CsCl-type RuZr (at 4 GPa) was studied in GGA-PBE, where its V/N equals 17.1 Å³ per atom. In the lab, RuZr (Pm-3m) at ambient pressure shows a volume of 17.16 Å³/atom (diffraction).